{"compound": "Na₂MgGeO₄", "space_group": "I-4", "system": "neutral oxygen vacancy defect, O-rich", "method": "DFT-HSE06", "ΔE_f [eV]": 4.53}
{"compound": "Al6C3N2", "space_group": "R-3m", "system": "neutral Al vacancy, Al-rich", "method": "DFT-r2SCAN", "ΔE_f [eV]": 2.44}
{"compound": "anti-ThCr2Si2-type Er₂BiO₂", "method": "DFT-r2SCAN", "G [GPa]": 39, "Young modulus [GPa]": 100}
{"compound": "Cu₂HgSnSe₃S", "space_group": "Cm", "method": "r2SCAN+rVV10", "G [GPa]": 21, "Young modulus [GPa]": 58}
{"compound": "Cd₄GeSe₆", "space_group": "Cc", "system": "(11-1) slab", "method": "r2SCAN+rVV10", "surface energy γ [J/m^2]": 0.44}
{"compound": "Zr2ZnGa3", "space_group": "Cm", "system": "(31-1) surface", "method": "DFT-r2SCAN", "remark": "on the Ga side of (31−1), with the saddle 0.16 eV below the gas", "r²SCAN barrier height E_b for dissociative chemisorption of gaseous NH₃ [eV]": 0.00}
{"compound": "Co₃Ge₂Si", "space_group": "P1", "method": "DFT-r2SCAN", "bulk modulus B [GPa]": 196}
{"compound": "PrY₇V₈O₃₂", "space_group": "I-4", "method": "DFT-r2SCAN", "theoretical density [g/cc]": 4.87, "decomposition energy (negative if stable) [meV/atom]": 26}
{"compound": "Mg₂ZnS₃", "space_group": "Cc", "method": "r2SCAN+rVV10", "average volume per atom [Å³/atom]": 21.4}
{"compound": "gamma-Y₂Si₂O₇", "method": "an estimate of Ce³⁺'s light (PBEsol ΔSCF and a learned potential's force constants, scaled to measurement)", "estimated Ce³⁺ 5d→4f emission energy [eV]": 3.43}
{"compound": "ScMn₆Ge₆", "space_group": "P6/mmm", "method": "DFT-r2SCAN", "average volume per atom [Å³/atom]": 14.2, "experimental value": "volume = 14.33 Å³/atom (diffraction)"}
{"compound": "Pd₁₃B₂", "space_group": "P-1", "system": "(120) slab", "method": "DFT-r2SCAN", "work function [eV]": 5.05}
{"compound": "SrBi₂O₆", "space_group": "P-31m", "method": "G0W0 from r2SCAN", "offset of the lowest direct bandgap above the fundamental bandgap in one-shot GW before excitonic corrections [eV]": 0.20}
{"compound": "MnPd₃Cu₄", "space_group": "Im-3m", "system": "(211) slab", "method": "DFT-r2SCAN", "surface energy γ [J/m^2]": 1.67}
{"compound": "Th₂Zr₃Si₄", "space_group": "P4₁2₁2", "system": "(110) slab", "method": "RPBE", "remark": "on (110), next to Th and Zr", "ΔE‡(N₂* dissociation, RPBE) [eV]": 0.83, "RPBE transition-state energy for N₂ dissociation [eV]": -1.209}
{"compound": "LiAlO₂", "space_group": "I-42d", "system": "(101) slab", "method": "DFT-r2SCAN", "surface energy γ [J/m^2]": 1.70}
{"compound": "AgMg₁₅Hf₈O₃₂", "space_group": "Cm", "method": "DFT-r2SCAN", "theoretical density [g/cc]": 5.56, "decomposition energy (negative if stable) [meV/atom]": 107, "atomisation energy per atom [eV/atom]": 6.16}
{"compound": "Gd₃ScO₆", "space_group": "Cmc2₁", "method": "DFT-r2SCAN", "remark": "the magnetic order is undecided", "largest local moment [Bohr magnetons]": 6.86, "μ_0M_s [T]": 0.00, "lowest energy among non-FM spin configurations, referenced to FM [meV per magnetic atom]": -4}
{"compound": "AgBiP2Se6", "space_group": "R-3", "system": "(0001) surface", "method": "r2SCAN+rVV10", "IP [eV]": 5.87}
{"compound": "MgNiIr", "space_group": "Imma", "method": "r2SCAN+rVV10", "magnetization M [Bohr magnetons per atom]": 0.00}
{"compound": "La₃PtSn", "space_group": "Pnma", "system": "(201) slab", "method": "r2SCAN+rVV10", "surface energy γ [J/m^2]": 0.96}
{"compound": "TaNbO4", "space_group": "Cmmm", "method": "DFT-r2SCAN", "G [GPa]": 107, "Young modulus [GPa]": 282}
{"compound": "Hg₄BeSe₅", "space_group": "I-4", "system": "oxygen interstitial", "method": "r2SCAN+rVV10", "binding energy of a single interstitial O atom [eV]": 0.95, "relaxation volume of one O interstitial [Å³]": 10.0, "ΔM_tot of the cell on adding one O atom [Bohr magnetons]": 0.00}
{"compound": "RuIr₂Si₂", "space_group": "P-3m1", "system": "(10-10) slab", "method": "DFT-r2SCAN", "surface energy γ [J/m^2]": 2.30}
{"compound": "Ba₂La₂O₅", "space_group": "Pnma", "method": "r2SCAN+rVV10", "G [GPa]": 26, "Young modulus [GPa]": 69}
{"compound": "AgZn2InS4", "space_group": "I-4", "method": "DFT-r2SCAN", "average volume per atom [Å³/atom]": 21.8}
{"compound": "BiZrO₄", "space_group": "P-1", "method": "DFT-r2SCAN", "separation between the STH level and the top of the valence band [eV]": 1.06, "E_ST (hole) [eV]": 0.438}
{"compound": "GaBO3", "space_group": "R-3c", "method": "DFT-r2SCAN", "calculated E_g [eV]": 4.49}
{"compound": "HoFe₆Ge₆", "space_group": "Cmcm", "method": "DFT-r2SCAN", "mean E_vac for a set of vacancies [eV]": 1.06}
{"compound": "MgSb₂O₆", "space_group": "Pbcn", "method": "DFT-r2SCAN", "theoretical density [g/cc]": 5.94, "decomposition energy (negative if stable) [meV/atom]": 105, "atomisation energy per atom [eV/atom]": 4.50, "experimental value": "MgSb2O6 (bystromite, P42/mnm): density = 5.7 g/cm³"}
{"compound": "ordered Hg₀.₂₅Zn₀.₇₅Se", "space_group": "Pmn2₁", "system": "sodium incorporated on the zinc sublattice", "method": "the study of a defect (r2SCAN+rVV10, against HSE06's band edges)", "defect formation energy (DFE) with E_F at the center of the band gap, under defect-favoring growth conditions [eV]": 0.72}
{"compound": "beta-NaGaO₂", "method": "r2SCAN+rVV10", "bulk modulus B [GPa]": 83}